Calculated properties

According to PBEsol, LuYOsCu [F-43m] has a density of electronic states g(E) within roughly 0.2 eV on either side of the Fermi level of 0.521 states/eV per atom, a mean carrier speed at the Fermi energy of 5.754 10⁵ m/s, a G_Hill of 50.49 GPa, an E_VRH of 132.7 GPa, an elastic modulus C11 of 171.6 GPa and an elastic modulus C12 of 92.21 GPa.

According to PBEsol, Ga₂AlP₃ [I-4m2] has a Debye temperature from elastic wave velocities of 457.6 K.

At the LDA level, TiMo7 [C2/m] (-2% uniaxial strain along [001]) shows a cell volume per atom of 14.9 Å³ per atom.

According to PET-OMat-S (machine-learned potential), Na3MgYSe4 [P-43m] has a lowest zone-center optical phonon frequency (negative if imaginary) of 29.63 1/cm.

According to PBEsol, C40 NbSi₂ ([1-100] axis strained uniaxially by +1.5%) has an average transverse strain of -0.227 %.

At the LDA level, PbZnS₂ [P3m1] shows a directionally averaged hole effective mass (harmonic mean) of 0.486 m_0, an elastic modulus C11 of 84.31 GPa, an elastic modulus C12 of 36.82 GPa, an elastic modulus C13 of 25.59 GPa and an elastic modulus C33 of 68.00 GPa.

At the r2SCAN level, WMoO₆ [Amm2] (biaxial ε_∥ = +2%, (001) plane) shows a theoretical band gap E_g of 1.61 eV.

According to r2SCAN, CoCu [P-6m2] (-2.4% biaxial strain in the (11-20) plane) has a density of electronic states g(E) within roughly 0.2 eV on either side of the Fermi level of 0.609 states/eV per atom, a mean carrier speed at the Fermi energy of 4.774 10⁵ m/s, a spin polarisation of the electronic states near the Fermi level of -54.59 % and a highest spin moment of any atom of 1.926 Bohr magnetons.

According to PBE, NbVW₂ [C2/m] has a theoretical density of 13.36 g/cc, an average distance from each atom to its closest neighbor of 2.701 angstrom, a lattice parameter a of 10.50 angstrom, a b-axis length of 8.957 angstrom, a unit-cell parameter c of 6.923 angstrom and a β angle of the conventional unit cell of 128.6 deg.

According to WC, cubic ZrO₂ (at 7.5 GPa) has a directionally averaged hole effective mass (harmonic mean) of 0.704 m_0.

At the r2SCAN level, VAl₃ [I4/mmm] (cell parameters taken from TaAl₃) shows a density of electronic states g(E) within roughly 0.2 eV on either side of the Fermi level of 0.173 states/eV per atom and a mean carrier speed at the Fermi energy of 2.167 10⁵ m/s.

According to PBE, InAl₃P₄ [P3m1] (biaxial ε_∥ = +2%, (11-20) plane) has a lattice parameter a of 4.011 angstrom, a unit-cell parameter c of 13.30 angstrom, a theoretical density of 2.911 g/cc, an average distance from each atom to its closest neighbor of 2.433 angstrom, a shortest P–neighbor distance in the first coordination shell of 2.412 angstrom and a distance from P to its farthest first-shell neighbor of 2.612 angstrom.

At the HSE06 level, YLuO₃ [P3m1] (cell parameters taken from LaLuO₃) shows a theoretical minimum direct band gap of 5.389 eV.

According to rev-vdW-DF2, W₂Ti₂STe₇ [Cm] has a ΔH_f of -0.36 eV/atom.

At the PBE+D3(BJ)+SOC level, AlN [F-43m] (remark: without LO-TO splitting) shows a highest-frequency Γ mode without LO–TO splitting of 665 1/cm. When AlN (F-43m) is measured, the highest zone-centre phonon is 646 cm⁻¹ (film, infrared spectroscopic ellipsometry).

According to PBE, a freestanding sheet of SnPtS₂Se₂ (in-plane ε_xx = ε_yy = +1.6%) (remark: doubtful: the result may have an error that comes from the set-up or the analysis) has an electron effective mass m* of 0.52 m_0.